Pb2OF2 (P42/nmc): calculated and measured properties

Lattice constant c. Experiment gives 5.722 Å (diffraction) and 5.722 Å (single crystal, X-ray diffraction). Calculations give 5.704 Å with PBEsol and 5.772 Å with HSE06.

Density. In the lab it is 8.16 g/cm³ (single crystal, measured density). Calculations give 7.52 g/cm³ with PBE, 8.202 g/cm³ with PBEsol, 7.83 g/cm³ with HSE06, 8.08 g/cm³ with r2SCAN and 8.35 g/cm³ with r²SCAN+rVV10.

Lattice constant a. Measurements give 8.155 Å (diffraction) and 8.155 Å (single crystal, X-ray diffraction). Calculations give 8.294 Å with HSE06 and 8.155 Å with PBEsol.